Simulation summary

FrNa2AsO4 (I-42m) by M06-SX -> calculated band gap 5.0 eV
AgAlSiSe4 (I-4) by DFT-PBEsol -> calculated band gap 2.0 eV
Zr3Hf2AlC2 (P3m1), on the lattice of Zr3Ta2AlC2 by DFT-HSE06 -> calculated band gap 0.0 eV
intermetallic TaIr2Cu (P4/mmm, no. 123), using the TaCo2Cu cell parameters by DFT-r2SCAN -> calculated band gap 0.0 eV
SnSiO4 (I-4, no. 82), (001)-plane biaxial strain: +4.5% by DFT-HSE06 -> calculated band gap 5.2 eV
ZnCdO2 (zinc cadmium oxide) (P4/mmm, no. 123) by HSEsol -> calculated band gap 0.8 eV
ZnO (F-43m), -1.6% biaxial strain in the (110) plane by r²SCAN0 -> calculated band gap 3.4 eV [experimental value: unstrained ZnO (zinc blende, F-43m): band gap = 3.27 eV]
1T-HfSe2 (P-3m1) by MS0 -> calculated band gap 0.7 eV [experimental value: band gap = 1.1 eV]
HgTlF6 (P-1) by HSE06+D3(BJ) -> calculated band gap 0.0 eV
In3AlP4 (indium aluminum phosphide) (I-42m, no. 121) by DD-RSH-CAM -> calculated band gap 2.0 eV [experimental value: In3AlP4 (alloy, P63mc): band gap = 2.05 eV (nanostructure, 300 K, cathodoluminescence)]
Sr2ZnO2Br2 (C2/m, no. 12), (100)-plane biaxial strain: -0.5% by B3LYP+SOC -> calculated band gap 5.5 eV
YZrSb (yttrium zirconium antimonide) (I4/mmm, no. 139) by DFT-HSE06 -> calculated band gap 0.0 eV